| Compound | Space group | System | Method | Remark | Result | observed |
|---|---|---|---|---|---|---|
| C54 TiSi2 | Fddd | (001) surface, 4.3 Å film | DFT (PBE) | - | average nearest-neighbor distance ⟨d_NN⟩ 2.477 angstrom; vertical distance between the film's topmost and bottommost nuclei 2.222 angstrom; minimum interatomic distance 2.444 angstrom | - |
| NaLaAg2Zn2 | Cm | (010) surface, 9.3 Å thick film | DFT (PBE) | - | theoretical bandgap energy 0.0 eV | - |
| hafnium trialuminide (HfAl3) | C2/m | - | DFT (PBE) | - | DOS near E_F (about ±0.4 eV) 0.273 states/eV per atom | - |
| Nb2MoCN2 | P-6m2 | - | MACE-MPA-0 (machine-learned potential) | without LO-TO splitting | ω_max(Γ) 602 1/cm | - |
| AlIn3P4 | P-43m | - | hybrid DFT (HSE06) | - | theoretical maximum gap around the Fermi energy 2.029 eV; theoretical energy gap between occupied and unoccupied states 2.029 eV | AlIn3P4 (alloy, P63mc): band gap = 2.05 eV (nanostructure, 300 K, cathodoluminescence) |
| InGaS2 | R3m | 2D form, 2-layer stack | DFT (LDA) | - | harmonic average of the effective mass of holes over crystal directions 3.673 m₀ | - |
| Ni2GaBi | Pmc21 | (010) surface, 6.0 Å thick film | RPBE | - | theoretical bandgap energy 0.0 eV | - |
| Sn3STe2 | P-3m1 | neutral Te-on-S antisite (Te_S), relative to the pure elements, supercell of 24 atoms | DFT (r2SCAN) | - | formation energy E_f 0.4 eV | - |
| LaCuOSe | P4/nmm | (100) surface, 8.0 Å film | HSE03 | - | theoretical bandgap energy 2.3 eV | bulk LaCuOSe (P4/nmm): band gap = 2.8 eV (powder, diffuse reflectance absorption edge) |
| Zn3Cd2S4Te | Imm2 | - | PET-OMat-S (machine-learned potential) | - | Voigt–Reuss–Hill shear modulus 22.29 GPa; Hill-averaged Young's modulus 59.00 GPa; ω_max(Γ) of the simulation cell 290.7 1/cm; mixing energy relative to Zn5S4Te and Cd5S4Te in the I-4m2 structure 13.90 meV atom⁻¹ | - |
| Zr2AlC MAX phase | - | neutral missing Zr atom (V_Zr), relative to the pure elements, supercell of 32 atoms | PET-OMat-S (machine-learned potential) | - | formation energy E_f 4.9 eV | - |
| bcc thallium | - | - | PBE+D3(BJ) | - | bulk elastic modulus 32 GPa | Tl (P63/mmc): bulk modulus = 36 GPa |
| Ba3CaF4Cl4 | I4mm | neutral Ba vacancy (site 1 of 2), 24-atom cell, from the pure elements | WC | doubtful: it includes the strain energy of another functional's geometry | formation energy E_f 8.9 eV | - |
| FeNi3ZnAl3 | P4mm | (110) surface, 6.2 Å film | DFT (PBE) | - | average nearest-neighbor distance ⟨d_NN⟩ 2.449 angstrom; vertical distance between the film's topmost and bottommost nuclei 4.471 angstrom; minimum interatomic distance 2.384 angstrom | - |
| LuScGe2O7 | C2 | - | hybrid DFT (HSE06) | - | theoretical bandgap energy 5.9 eV | - |
| PtSn4 | Ccce | (001) surface, 9.6 Å film | DFT (PBE) | doubtful | DOS near E_F (about ±0.2 eV) 0.531 states/eV per atom | - |